First-principles data

According to DFT (PBEsol), PbHg₂MgTeS₃ (space group P1, no. 1) has an elastic-constant Debye temperature T_D of 143.5 K.

At the PET-MAD-S 1.6 (machine-learned potential) level, Cd2Zn2SSe3 (space group Amm2) shows an elastic-constant Debye temperature T_D of 232.5 K.

According to r2SCAN meta-GGA, AlB2N2P (space group I-4m2) has a conduction-band effective mass of 0.35 m_e.

At the DFT (PBEsol) level, Cu2In2SnSb (space group P-4m2) shows a near-Fermi-level density of states (DOS, window half-width ≈ 0.2 eV) of 0.337 states/eV per atom, an arithmetic mean of the Voigt and Reuss shear moduli of 16.22 GPa, a VRH Young's modulus of 45.28 GPa, an elastic stiffness constant C11 of 93.78 GPa, an elastic stiffness constant C12 of 75.38 GPa and an elastic stiffness constant C13 of 50.94 GPa.

At the HSE06 hybrid DFT level, PbZn3Te4 (space group P-43m) shows a calculated bandgap energy of 0.56 eV.

At the PBEsol+D3(BJ) level, Mg2GeO4 (space group Cmc21) (at 5 GPa) shows an atomic volume of 9.1 A^3/atom. Measurements on Mg2GeO4 (Fd-3m) at ambient pressure find a volume of 10.01 Å³/atom (diffraction).

According to DFT (PBEsol), Ir₄Ga₄AlB (space group C2/m, no. 12) has a B_0 of 187 GPa.

According to r2SCAN meta-GGA, CaNi₃Al₂ (space group P6/mmm, no. 191) (at a pressure of 8 GPa) (remark: without LO-TO splitting) has a top zone-centre optical mode of 432 cm-1.

According to r2SCAN meta-GGA, PtNi (space group R3̄m, no. 166) has an atomic volume of 13.4 A^3/atom.

At the optB88-vdW level, Ta₂VCo₂Mo (space group C2/m, no. 12) shows a calculated bandgap energy of 0.00 eV.

At the DD-RSH-CAM level, LaLuY₂O₆ (space group Pm, no. 6) (+1% [100] uniaxial strain) shows a calculated bandgap energy of 6.66 eV.

According to r2SCAN meta-GGA, BaSr₃Mg₂As₄ (space group Cm, no. 8) (+1.5% [001] uniaxial strain) has a min. optical phonon freq. at Γ (imag. as negative) of 66.90 cm-1, a relative permittivity ε_r (electronic contribution, averaged over directions) of 7.617 and a polarization-averaged long-wavelength refractive index of 2.760.

According to DFT (PBEsol), CuZn₃Te₄ (space group P4̄3m, no. 215) ((110)-plane biaxial strain: -1%) (remark: without LO-TO splitting) has a top zone-centre optical mode of 193 cm-1.

According to r2SCAN+D3(BJ)-ATM, Sb₂O₅ (space group Fdd2, no. 43) ((001)-plane biaxial strain: +1%) has a relative permittivity ε_r (electronic contribution, averaged over directions) of 3.961 and a polarization-averaged long-wavelength refractive index of 1.990. Experimentally, unstrained Sb2O5 (C2/c) has a refractive index of 2 (at 589 nm).

According to r2SCAN meta-GGA, Fr2BaSrF6 (space group Fm-3m) (remark: without LO-TO splitting) has a top zone-centre optical mode of 430 cm-1.

According to DFT (PBEsol), full-Heusler NbFe2Al (space group Fm-3m) (+1% biaxial strain in the (110) plane) has a min. optical phonon freq. at Γ (imag. as negative) of 226.7 cm-1.